Calculated properties

Calculations on BaCuBiS₃ (P2₁/m, no. 11) (under uniaxial strain of +1.5% in the [010] direction) with r2SCAN yield a longest S bond length in the first coordination shell of 3.211 Å and an average Poisson strain of -0.433 %.
With r2SCAN+D3(BJ), we obtain for Ti₄Se₅S₃ (Pm, no. 6) a volume per atom of 21.2 Å^3/atom.
With GFN1-xTB (tight binding), we obtain for TiPt₄S₄Se₆ (P3m1, no. 156) (remark: doubtful: so small a gap may close between the k-points) a calculated band gap Eg of 0.07 eV.
Calculations on NbMnIn (P6₃/mmc, no. 194) with LDA yield a net magnetic moment μ of 0.69 μB/atom.
With rMS-RPBEl, we obtain for VNiSi (Pnma) (-3% biaxial strain in the (010) plane, other dimensions held) a DOS near EF (about ±0.4 eV) of 0.710 states/eV per atom.
When NaBiS2 (alloy, Fm-3m) is measured, the band gap is 1.4 eV (nanostructure, optical absorption). With r2SCAN, we obtain for NaBiS₂ (R3m, no. 160) a calculated band gap Eg of 1.60 eV.
Calculations on Eu2H3Cl (P-3m1) (+2.4% biaxial strain in the (0001) plane, other dimensions held) with r2SCAN yield a net magnetic moment μ of 2.33 μB/atom.
In the lab, unstrained NiGe (Pnma) shows a volume of 13.40 Å³/atom (diffraction). With r2SCAN, we obtain for orthorhombic NiGe (Pnma, no. 62) (biaxial ε∥ = +2%, (001) plane) a volume per atom of 13.5 Å^3/atom.
With MACE-MPA-0 (machine-learned potential), we obtain for SrCuO₂ (Cmcm, no. 63) (under uniaxial strain of +2% in the [010] direction) an energy difference ΔE with respect to the unstrained lattice of 2.112 meV atom⁻¹ and a stress along the uniaxial loading direction (positive for tension) of 2.470 GPa.
With vdW-DF-C09, we obtain for NbTaSi₃C₅ (P3m1, no. 156) a DOS near EF (about ±0.2 eV) of 0.384 states/eV per atom.
Calculations on Sn₂In₂Te₅ (P3m1, no. 156) (P3m1 atomic arrangement with 36% mixed pairs) with r2SCAN+rVV10 yield a theoretical density of 6.439 g/cm³, a mean nearest-neighbor separation of 2.999 Å, a cell length a of 4.338 Å and a unit-cell parameter c of 34.97 Å.
Calculations on Y₃Lu₃Al₂N (Fmm2, no. 42) with PET-MAD-S 1.6 (machine-learned potential) yield a Hill-averaged shear modulus GH of 40.47 GPa, a VRH-averaged elastic modulus E of 101.3 GPa, a Poisson's ratio (Hill) of 0.251, a vL (polycrystal) of 4.241 km/s, a vt (polycrystal) of 2.444 km/s and a θD^el of 282.4 K.
Calculations on In₆NSb₅ (Pmmm, no. 47) with PBEsol (remark: doubtful) yield an imaginary refractive index (589 nm) of 5.389.
Calculations on Cd₄HfGeO₈ (C2/m, no. 12) with r2SCAN yield a ΔEf of -1.89 eV atom⁻¹.
With PBEsol+DMFT, we obtain for MnIr₂Zn (R3̄m, no. 166) a maximum PM-phase persistent d-shell moment of 3.284 Bohr magnetons and a largest instantaneous d-electron local moment of 3.508 Bohr magnetons.
Calculations on TaVNi₁₂In₂ (I4/mmm, no. 139) with PET-OMat-S (machine-learned potential) yield a volume per atom of 12.3 Å^3/atom.
Calculations on Zr₃S₃Se₂Te (Cm, no. 8) (biaxial ε∥ = -4.5%, (001) plane) with r2SCAN+D3(BJ) yield a DOS near EF (about ±0.2 eV) of 0.170 states/eV per atom, an energy difference ΔE with respect to the unstrained lattice of 45.18 meV atom⁻¹ and an average in-plane stress (tensile positive) of -6.324 GPa.
With LDA, we obtain for CsTaCl₆ (F4̄3m, no. 216) a volume per atom of 27.6 Å^3/atom.
With r2SCAN+rVV10, we obtain for Sr₂CrO₃H (Immm, no. 71) (remark: not the ground state) a net magnetic moment μ of 0.43 μB/atom.
Calculations on CoCu₂Al₄ (C2/m, no. 12) with MACE-MPA-0 (machine-learned potential) yield a Hill-averaged shear modulus GH of 37.80 GPa, a VRH-averaged elastic modulus E of 102.3 GPa, a Poisson's ratio (Hill) of 0.353, a vL (polycrystal) of 5.664 km/s, a vt (polycrystal) of 2.701 km/s and a θD^el of 380.2 K.
With HSE06, we obtain for RbKP₆ (P4/nbm, no. 125) a theoretical density of 1.918 g/cm³, a mean nearest-neighbor separation of 2.359 Å, a cell length a of 7.777 Å and a unit-cell parameter c of 8.887 Å.
Calculations on Fe2CoGe (F-43m) with PBEsol+SOC yield a DOS near EF (about ±0.2 eV) of 0.496 states/eV per atom, a largest local spin magnetic moment μ_spin of 2.628 Bohr magnetons and a magnitude of the largest atomic orbital magnetic moment of 0.051 Bohr magnetons.
Calculations on Ga₂PAs (P4̄m2, no. 115) with r2SCAN yield a volume per atom of 21.4 Å^3/atom.
Calculations on AgHS (Pmc21) with GLLB-SC yield a harmonic mean of the directional hole effective masses of 0.613 m_0.
With PBEsol, we obtain for γ-Nb₅Si₃ a reflectance (589 nm) of 58.28 %, a n(589 nm) of 3.698, an imaginary refractive index (589 nm) of 3.658, a n(193 nm) of 2.036 and an imaginary refractive index (193 nm) of 2.302.
Calculations on HfTiVS₆ (P3m1, no. 156) with r2SCAN+D3(BJ) yield a net magnetic moment μ of 0.11 μB/atom.
With PBEsol, we obtain for Cr₂GaC MAX phase (under uniaxial strain of +1% in the [0001] direction) a DOS near EF (about ±0.2 eV) of 0.816 states/eV per atom, an energy difference ΔE with respect to the unstrained lattice of 0.918 meV atom⁻¹ and a stress along the uniaxial loading direction (positive for tension) of 2.796 GPa.
With HSE06, we obtain for SrAgAl₃Ga₃ (P4mm, no. 99) a volume per atom of 20.6 Å^3/atom.
With PBEsol, we obtain for ScCuO3 (R-3c) a theoretical density of 5.307 g/cm³, a mean nearest-neighbor separation of 1.948 Å, a cell length a of 5.271 Å, a unit-cell parameter c of 12.21 Å and a ⟨dNN⟩ (Sc site, 3-fold coordination) of 2.034 Å.
When unstrained As2S3 (phase not stated) is measured, the smallest direct gap is 2.9 eV (single crystal, optical absorption and reflectivity). Calculations on As₂S₃ (P1̄, no. 2) (biaxial ε∥ = +2%, (001) plane) with PBE0 yield a calculated Eg (direct) of 3.802 eV.
When C26H18N4Ni (Cmc21) is measured, a = 20.428, b = 12.905, c = 6.973 Å (150 K, diffraction, on the paper's own axes). Calculations on C₂₆H₁₈N₄Ni (Cmc2₁, no. 36) with r2SCAN+rVV10 (remark: doubtful) yield a unit-cell parameter c of 6.836 Å.
Calculations on TaWS₅ (C2/c, no. 15) with PBEsol yield a ΔEf of -0.42 eV atom⁻¹.